Computed values

According to DFT (PBEsol), a neutral In-on-B antisite in InBP2 [#156] (cell size N_atoms = 36) has a density of states within about 0.4 eV of the Fermi level of 0.145 states/eV per atom.

According to DFT (r2SCAN), the (010) surface of Mg2CdHg2S2Te3 [#8] (4.4 Å thick film) has a theoretical band gap of 2.48 eV.

According to PBE+D3(BJ), a neutral Se-on-S antisite (site 1 of 2) in Hf3S4Se2 [P-3m1] (36-atom cell) has a theoretical gap between filled and empty levels of 0.068 eV.

According to PBE+D3(BJ), WSSe [#156] has a volume of 18.6 Å³/atom.

According to HSE06@PBE, a film with its surfaces parallel to the (110) planes of AlSb (thickness ≈ 9 Å, As substituted for the outermost Sb) has a theoretical band gap of 1.42 eV.

According to PBE+D3(BJ), a neutral Sn-on-Se antisite (site 2 of 3) in Sn2SSe3 [Pm] (24-atom cell) has a theoretical gap between filled and empty levels of 0.000 eV.

According to PBE+D3, InGaSe2 [R3m] has a theoretical band gap of 0.31 eV.

In the lab, Ga0.25Al0.75N (alloy, wurtzite, P63mc) shows a band gap of 5.25 eV (film, 300 K, deep-UV photoluminescence). According to DFT (r2SCAN), an In substitutional on Al (site 1 of 3) in ordered Ga0.25Al0.75N [#26] (substitution level 1/12) has a theoretical widest gap near the Fermi level of 3.645 eV and a theoretical gap between filled and empty levels of 3.645 eV.